crystal, symmetry, observed, method, remark, result
Ti6ON (11-23) surface, P-31c, -, DFT (r2SCAN), -, vacuum work function 3.47 eV
Hf3Pd3Al2 (10-10) surface, P63/mcm, -, DFT (r2SCAN), -, Ead of H using r²SCAN -0.64 eV; Ead of N using r²SCAN -2.21 eV; hydrogen adsorption energy minus nitrogen adsorption energy with the r2SCAN meta-GGA functional 1.565 eV
SrGeN2, P21/c, -, hybrid DFT (HSE06), -, computed bandgap energy 4.02 eV
BaPd3Sn, Imma, -, DFT (r2SCAN), -, crystal density 7.94 g/cm3; E_compound − E_competing phases 35 meV per atom; energy of cohesion 4.15 eV atom⁻¹; density of states at the Fermi energy 0.43 per eV per atom
CuNbO3, C2/m, -, "r2SCAN+U (on a learned potential's structures, which DFT didn't relax again where its forces were small, with any size correction from that potential's own relaxations)", here with no correction for the supercell's size, activation barrier for oxygen vacancy migration in three dimensions 2.31 eV
LuGa3Al8P12, P1, -, B3LYP, -, atomic volume 21.8 Å³/atom
RuB4, Pmmn, -, r2SCAN+rVV10, -, incompressibility 285 GPa
Zr3TiCu2 (1 0 0) surface, Fd-3m, -, DFT (r2SCAN), -, specific surface energy 1.84 J m⁻²
monoclinic MgWO4, -, "linear thermal expansion coefficient = 8.26 10⁻⁶/K (along b, 303 to 873 K, high-temperature powder XRD)", r2SCAN+U, -, fully quasiharmonic direction-averaged coefficient of linear thermal expansion at 300 K (r²SCAN+U) 7.8 ×10⁻⁶ K⁻¹; fraction of the positive contribution to thermal expansion canceled by modes with negative Grüneisen parameters at 300 K (r2SCAN+U) 0.00 %
NbW3Mo2, Imma, -, DFT (r2SCAN), -, elongation of the equilibrium crystal habit 1; flatness of the equilibrium crystal habit 1.02; weighted surface energy of the Wulff shape 3.291 J m⁻²; nanoparticle formation energy (size 5 nm) 0.356 eV atom⁻¹; Wadell sphericity of the Wulff polyhedron 0.95
MgSc2S4, Fd-3m, -, DFT (r2SCAN), with most of the surface rearranged, elongation of the equilibrium crystal habit 1; flatness of the equilibrium crystal habit 1; relative area of the most exposed facet family in the Wulff construction 66 %; weighted surface energy of the Wulff shape 0.703 J m⁻²; nanoparticle formation energy (size 5 nm) -1.936 eV atom⁻¹; Wadell sphericity of the Wulff polyhedron 0.90
Sr5Ti2N6, P-1, -, hybrid DFT (HSE06), -, computed bandgap energy 2.43 eV